Sr4Bi2ScAlO12 (P-1) was studied in HSE06, where its computed bandgap energy equals 3.1 eV.

Within r²SCAN+rVV10, Li5Ag3Sn4O12 (C2/m) is found to have a shear modulus G of 36 GPa and a Young's modulus (Y) of 97 GPa.

InSnS2Cl (Pnma) was studied in the study of doping limits (r²SCAN+rVV10, against HSE06's band edges), where its n-type dopability limit below the conduction-band minimum (CBM) equals 1.52 eV.

Experiment gives Li2Nd2Ge3 (Cmcm) a volume of 20.30 Å³/atom (200 K, diffraction). Li2Nd2Ge3 (Cmcm) was studied in r2SCAN, where its cell volume per atom equals 21 Å^3/atom.

Within r2SCAN, YAg6F12 (R-3) is found to have a cell volume per atom of 15 Å^3/atom.

Ga(OH)2F (C2) was studied in HSE06, where its computed minimum direct band gap equals 6.00 eV.

The (31-1) surface plane of lanthanum pyrosilicate (La2Si2O7) (C2/m) was studied in r2SCAN, where its VBM depth below vacuum equals 5.3 eV.

Within r2SCAN, Pt3AgSn4 (P6_3/mmc) is found to have a magnetic moment of 0.0 μB/atom.

In experiments on Ba2In2O5 (Ima2), the volume is 16.97 Å³/atom (diffraction). barium indium oxide (Ba2In2O5) (Pbam) was studied in r2SCAN, where its cell volume per atom equals 16 Å^3/atom.

PdGa5Al3O14 (Cm) was studied in r2SCAN, where its E_form equals -2.3 eV per atom.

The (10-11) surface plane of NiRu3 (P6_3/mmc) (non-spin-polarized) was studied in r2SCAN, where its surface energy σ equals 3.0 J m⁻².

Within r²SCAN+rVV10, Sr2PaN3 (Fddd) is found to have a magnetic moment of 0.0 μB/atom.

Within r²SCAN+U, the (13-2) surface plane of BaW2O6 (C2/m) is found to have a surface energy σ of 0.5 J m⁻².

Ba2SrBeO4 (P-3c1) was studied in r²SCAN+rVV10, where its magnetic moment equals 0.0 μB/atom.

Within r2SCAN, pyrochlore Dy2Pt2O7 is found to have a crystallographic density D_x of 10.42 g cm⁻³ and an energy relative to competing phases of -150 meV atom⁻¹.

Pa3Co20B6 (Fm-3m) was studied in r2SCAN, where its magnetic moment equals 0.6 μB/atom.

Within r2SCAN, Sr3PoO6 (P2_1/c) is found to have a cell volume per atom of 16 Å^3/atom.

Ba2ZnAuScO3 (P4/nmm) was studied in r2SCAN, where its E_surf for the lowest-energy termination of the most easily formed face equals 0.40 J m⁻².

Rb4AsBr3 (P21) was studied in r²SCAN+rVV10, where its E_form equals -1.6 eV per atom.

The (21-2) surface of HfZrPd2Au4 (P2/c) was studied in r2SCAN, where its surface energy σ equals 1.4 J m⁻².

Experimentally, Ir (fcc, Fm-3m) has a bulk modulus of 383 GPa (powder, 300 K, diamond-anvil cell x-ray diffraction). Within r2SCAN, hcp iridium (P6_3/mmc) is found to have a bulk elastic modulus of 376 GPa.

Experiment gives WC (P-6m2) a formation enthalpy of -40.16 kJ/mol (powder, 298.15 K, combustion calorimetry). WC (P63/mmc) was studied in r2SCAN, where its E_form equals 0.1 eV per atom.

Within r2SCAN, BaCaSiO4 (P3) is found to have a shear modulus G of 42 GPa and a Young's modulus (Y) of 110 GPa.

TlIn3As2P2 (Cmm2) was studied in r2SCAN, where its magnetic moment equals 0.0 μB/atom.

The P_S defect in LuCuS2 (Pnma) was studied in the study of a defect (r²SCAN, against HSE06's band edges), where its ΔH_f of the defect at E_F = E_VBM + E_g/2 in its most favorable growth limit equals 0.95 eV.

Within r²SCAN+rVV10, the (102) surface of chalcopyrite InAlAs2 (I-42d) is found to have a surface energy σ of 0.8 J m⁻².

CaLaAlSiO6 (F-43m) was studied in r2SCAN, where its bulk elastic modulus equals 222 GPa.

Within r²SCAN+rVV10, ThRh2As (P2_1/c) is found to have a shear modulus G of 35 GPa and a Young's modulus (Y) of 96 GPa.

The neutral V_Mg defect in Mg2FeIr5B2 (P4/mbm) was studied in r2SCAN, where its change in total cell magnetization due to one vacancy equals 0.03 μ_B.

Li5Mo7N12 (Pm) was studied in r2SCAN, where its E_form equals -0.8 eV per atom.

Within r2SCAN, Sc2Zr4GaC4Br (P63/mmc) is found to have a magnetic moment of 0.0 μB/atom.

Within r2SCAN, Ti2InBi (P4/nmm) is found to have a crystallographic density D_x of 7.12 g cm⁻³, an energy relative to competing phases of 218 meV atom⁻¹, a cohesive energy of the solid of 3.55 eV per atom and a D(E_F) of 0.63 per eV per atom.